DFT results

## rhombohedral MgPSe3 [R-3]
HSE06+D3 results
cell length a: 6.372 angstrom
lattice parameter c: 20.64 angstrom
volumetric mass density: 4.010 g/cc
avg. NN distance rNN: 2.294 angstrom
mean layer spacing: 6.881 angstrom
experimental value: a = 6.4 Å

## monoclinic ZrBaSiO5 [C2/c]
hybrid DFT (HSE06) results
cell length a: 7.060 angstrom
b-axis length: 9.402 angstrom
lattice parameter c: 7.567 angstrom

## monoclinic SnCdCu2SSe3 [Cm]
DFT (r2SCAN) results
cell length a: 8.174 angstrom
b-axis length: 8.187 angstrom
lattice parameter c: 6.962 angstrom

## Co3PdNi4 [R3m], Cu substituting for Ni (site 2 of 4), 25% Cu
DFT (PBEsol) results
cell length a: 2.517 angstrom
lattice parameter c: 48.76 angstrom
avg. dopant–NN distance (12 neighbors): 2.507 angstrom
relative variation of the volume per atom: 0.972 %

## tetragonal NbCs2SBr5 [I4mm]
DFT (r2SCAN) results
cell length a: 7.565 angstrom
lattice parameter c: 11.07 angstrom

## UWB4 [Cmmm]
DFT (PBEsol) results
cell length a: 7.311 angstrom
b-axis length: 9.322 angstrom
lattice parameter c: 3.606 angstrom

## orthorhombic Al6P2As3Sb [Pmm2]
DFT (PBEsol) results
cell length a: 4.023 angstrom
b-axis length: 4.023 angstrom
lattice parameter c: 17.02 angstrom

## orthorhombic CrScMgS4 [Imma], Ti_{Sc}, substitution level 1/4
DFT (r2SCAN) results
cell length a: 7.336 angstrom
b-axis length: 7.354 angstrom
lattice parameter c: 10.40 angstrom
avg. dopant–NN distance (6 neighbors): 2.491 angstrom
relative variation of the volume per atom: -0.911 %

## monoclinic NiMg2Br6 [C2/m], Cl_{Br} (next to 2 Mg and 1 Ni), substitution level 1/18
r²SCAN+rVV10 results
cell length a: 14.03 angstrom
b-axis length: 3.750 angstrom
lattice parameter c: 9.035 angstrom
avg. dopant–NN distance (3 neighbors): 2.487 angstrom
relative variation of the volume per atom: -0.396 %

## BaPd4Bi2 [P42/mnm], Cd substituting for Bi, 1 in 8
DFT (r2SCAN) results
cell length a: 8.558 angstrom
lattice parameter c: 4.232 angstrom
avg. dopant–NN distance (6 neighbors): 2.786 angstrom
relative variation of the volume per atom: -1.221 %

## cubic Ga3RuY [Pm-3m], Pb_{Ga} (14-fold site), substitution level 1/18
DFT (r2SCAN) results
cell length a: 6.412 angstrom
avg. dopant–NN distance (14 neighbors): 3.264 angstrom
relative variation of the volume per atom: 1.105 %

## Ag5Cu3 [C2/m]
DFT (r2SCAN) results
cell length a: 9.526 angstrom
b-axis length: 2.863 angstrom
lattice parameter c: 9.284 angstrom

## Nb3Mo2Co [P4/mmm]
DFT (r2SCAN) results
cell length a: 3.192 angstrom
lattice parameter c: 9.351 angstrom
volumetric mass density: 9.228 g/cc
avg. NN distance rNN: 2.730 angstrom
mean interatomic distance between niobium and its 8 nearest neighbouring atoms: 2.743 angstrom

## TiAuCuIn [F-43m]
DFT (r2SCAN) results
cell length a: 6.427 angstrom
volumetric mass density: 10.59 g/cc
avg. NN distance rNN: 2.783 angstrom
shortest interatomic contact: 2.783 angstrom

## hexagonal Ag2MgBa4 [P63/mmc]
DFT (r2SCAN) results
cell length a: 6.030 angstrom
lattice parameter c: 17.85 angstrom

## tetragonal Sn2HgMgP4 [I-4]
DFT (r2SCAN) results
cell length a: 5.913 angstrom
lattice parameter c: 11.54 angstrom

## monoclinic Pd7Ti [C2/m], Ni_{Pd} (next to 12 Pd), substitution level 1/28
DFT (r2SCAN) results
cell length a: 5.512 angstrom
b-axis length: 5.512 angstrom
lattice parameter c: 8.249 angstrom
avg. dopant–NN distance (12 neighbors): 2.755 angstrom
relative variation of the volume per atom: -0.605 %

## trigonal In3Pt2 [P-3m1], Be_{In} (11-fold site), substitution level 1/18
DFT (r2SCAN) results
cell length a: 4.553 angstrom
lattice parameter c: 5.530 angstrom
avg. dopant–NN distance (11 neighbors): 2.918 angstrom
relative variation of the volume per atom: -1.634 %

## Ca2ScPt4Si3 [C222]
DFT (PBEsol) results
cell length a: 5.833 angstrom
b-axis length: 5.873 angstrom
lattice parameter c: 10.51 angstrom

## cubic InCu2Ce [Fm-3m], Fe_{Cu}, substitution level 1/16
DFT (PBEsol) results
cell length a: 6.628 angstrom
avg. dopant–NN distance (8 neighbors): 2.859 angstrom
relative variation of the volume per atom: -0.249 %

## MgHg3Te4 [R3m]
DFT (r2SCAN) results
cell length a: 4.638 angstrom
lattice parameter c: 45.18 angstrom
volumetric mass density: 6.726 g/cc
avg. NN distance rNN: 2.829 angstrom
shortest interatomic contact: 2.806 angstrom

## tetragonal Pt5Rh3 [I4/mmm], Zn_{Pt} (next to 8 Pt and 4 Rh), x_Zn = 20%
DFT (r2SCAN) results
cell length a: 5.457 angstrom
lattice parameter c: 7.740 angstrom
avg. dopant–NN distance (12 neighbors): 2.731 angstrom
relative variation of the volume per atom: -2.000 %

## rhombohedral Ba4SSe3 [R-3m]
DFT (r2SCAN) results
cell length a: 4.660 angstrom
lattice parameter c: 45.67 angstrom

## orthorhombic VNb2HfO8 [Cmmm]
DFT (r2SCAN) results
cell length a: 6.676 angstrom
b-axis length: 6.774 angstrom
lattice parameter c: 6.161 angstrom